Calculated properties

- monoclinic Ba2BiTaO6: MACE-MPA-0 (machine-learned potential) E_f -2.70 eV per atom
- 4H-ZnSe (space group No. 186): GGA-PBEsol E_f -0.66 eV per atom; vs expt.: ZnSe (F-43m): formation enthalpy -163.2 kJ/mol, or -0.8457 eV/atom (298 K)
- orthorhombic platinum sulfide PtS2 (space group No. 58): LAK (remark: doubtful: it includes the strain energy of another functional's geometry) E_f -0.18 eV per atom; vs expt.: PtS2 (P-3m1): formation enthalpy -26.64 kcal/mol, or -0.3851 eV/atom (298 K)
- tetragonal titanium zirconium oxide TiZrO4 (space group No. 115): BLYP E_f -3.33 eV per atom; vs expt.: TiZrO4 (alloy, Pbcn): formation enthalpy -2024 kJ/mol (298.15 K, oxide-melt solution calorimetry)
- tetragonal LiBPbO4 (space group No. 82): r2SCAN meta-GGA (remark: doubtful: it includes the strain energy of another functional's geometry) E_f -1.79 eV per atom
- orthorhombic TiGeO4 (space group No. 65): r2SCAN meta-GGA (remark: doubtful: it includes the strain energy of another functional's geometry) E_f -2.60 eV per atom
- NbW3 (space group Ama2): r2SCAN meta-GGA E_f 0.08 eV per atom
- tetragonal Ga4PAsSb2 (space group No. 82): DFT-LDA E_f -0.22 eV per atom